Computed values

Q: What does r2SCAN+D3(BJ) give for TaWS2Se2 (space group P3m1) (-1.2% biaxial strain in the (0001) plane)?
A: The relative change in the (0001) interplanar spacing is 0.391 %.

Experimentally, Tl2CdGeTe4 (I-42m) has a volume of 31.08 Å³/atom (175 K, diffraction).
Q: What does PET-MAD-S 1.6 (machine-learned potential) give for Tl2CdGeTe4 (space group I-42m)?
A: The V/N is 33 Å³ per atom.

Q: What does MACE-MPA-0 (machine-learned potential) give for V3CN2 (space group R32)?
A: The lowest ω_opt(Γ) (< 0 if imaginary) is 200.4 1/cm.

Q: What does LDA give for tantalum nitride (TaN) (space group #194) (on the lattice of MoN)?
A: The density of states within about 0.2 eV of the Fermi energy is 0.272 states/eV per atom.

Task: estimate the LDA result for LiAu6Cd (space group #123).
Answer: density of states within about 0.2 eV of the Fermi energy 0.292 states/eV per atom

Task: estimate the PBE result for LaMoSb3 (space group #57) (on the lattice of LaCrSb3).
Answer: average nearest-neighbor distance 2.939 Å and average of the 8 shortest interatomic distances from the Mo site 2.856 Å

Task: estimate the LDA result for Be2NiAgAl2 (space group #6) (at 12 GPa).
Answer: density of states within about 0.4 eV of the Fermi energy 0.293 states/eV per atom

Q: What does rev-vdW-DF2 give for SnReTe4 (space group #187)?
A: The density of states within about 0.2 eV of the Fermi energy is 0.696 states/eV per atom.

Q: What does PBE+D3(BJ) give for VSnS4 (space group #12) (+2.4% uniaxial strain along [001])?
A: The total magnetic moment per atom is 0.1 μ_B/atom.

Q: What does r2SCAN give for lithium hexafluorohafnate (Li2HfF6) (space group #162) (remark: doubtful)?
A: The directional harmonic mean hole mass ⟨1/mh*⟩⁻¹ is 2.171 mₑ.

Q: What does PBE give for Ba2ScTaO6 (space group #25) (-3% biaxial strain in the (010) plane, other dimensions held)?
A: The electron band mass is 0.43 mₑ.

Q: What does rev-vdW-DF2 give for CoNi4Cu5 (space group #187) (-0.75% biaxial strain in the (0001) plane) (remark: doubtful)?
A: The density of states within about 0.2 eV of the Fermi energy is 1.142 states/eV per atom, the ΔE vs. the undeformed cell is 1.590 meV atom⁻¹ and the mean in-plane stress σ∥ (positive = tensile) is -3.099 GPa.